Calculated properties

| crystal | symmetry | system | functional | remark | result | experiment |
|---|---|---|---|---|---|---|
| Ta3ZrW2 | P4/mmm | +3% uniaxial strain along [001] | r2SCAN+SOC | - | volume 18.2 Å³/atom | - |
| cubic silicon nitride | - | +2.4% uniaxial strain along [001], other dimensions held | GFN1-xTB (tight binding) | - | energy relative to the unstrained cell 7.207 meV/atom; uniaxial stress, positive in tension 10.45 GPa | - |
| Hf2Ge | I4/mcm | -1% uniaxial strain along [110] | r2SCAN | - | density of states within about 0.2 eV of the Fermi level 0.336 states/eV per atom; energy relative to the unstrained cell 1.374 meV/atom; uniaxial stress, positive in tension -2.292 GPa | - |
| ZnBiS2I | C2/m | - | DD-r2SCANH | - | calculated smallest direct gap 2.990 eV | - |
| TlSe-type thallium indium ditelluride | - | at 3 GPa | r2SCAN | - | lowest optical phonon at the zone centre (negative if imaginary) 29.96 cm⁻¹; mean lattice thermal conductivity at 300 K 0.939 W/(m K); lattice thermal conductivity across the c axis at 300 K 0.649 W/(m K); lattice thermal conductivity along the c axis at 300 K 1.519 W/(m K); mean lattice thermal conductivity at 300 K with a single isotope of each element 0.943 W/(m K) | TlInTe2 (I4/mcm) at ambient pressure: thermal conductivity 0.5 W/(m K) (295 K); TlInTe2 (TlSe type, I4/mcm) at ambient pressure: thermal conductivity 0.5 W/(m K) |
| wurtzite gallium phosphide | P6_3mc | +0.8% uniaxial strain along [11-20] | GFN1-xTB (tight binding) | - | volume 22.6 Å³/atom | unstrained GaP (F-43m): volume 20.24 Å³/atom (diffraction) |
| Tl2ZnSiTe4 | I-42m | - | BEEF-vdW | - | energy of formation -0.30 eV/atom | - |
| digallium pentatelluride (Ga2Te5) | I4/m | +1.5% uniaxial strain along [100] | PBEsol | - | volume 30.3 Å³/atom | - |
| B2 CoAl | Pm-3m | - | LDA | - | volume 10.9 Å³/atom | - |
| barium oxide (BaO) | P4_2/mnm | - | r2SCAN | without LO-TO splitting | top optical phonon 383 cm-1 | BaO (Fm-3m): highest zone-centre phonon 146 cm⁻¹ (infrared TO mode) |
| Ag2HgSiSe3Te | Cm | - | r2SCAN+SOC | - | calculated band gap 0.25 eV | - |
| Mg3Ir2RhGa3 | P-62m | - | PBEsol | - | density of states within about 0.2 eV of the Fermi level 0.375 states/eV per atom; shear modulus (Hill average) 57.50 GPa; Young's modulus (Hill average) 150.9 GPa; elastic constant C11 235.7 GPa; elastic constant C12 116.0 GPa; elastic constant C13 86.89 GPa | - |
| LiHf2N3 | P-3m1 | - | HSE06+BSE | - | refractive index at 589 nm with excitons 2.941 | - |
| MoAlGe | P3_212 | - | r2SCAN | - | energy of formation -0.27 eV/atom | - |
| TaRuAl | I4mm | - | MS2 | - | density of states within about 0.2 eV of the Fermi level 0.472 states/eV per atom; mean Fermi velocity 3.232 10⁵ m/s | - |
| Al5N2P2As | R3m | -1% uniaxial strain along [1-100] | PBEsol | - | volume 16.4 Å³/atom | - |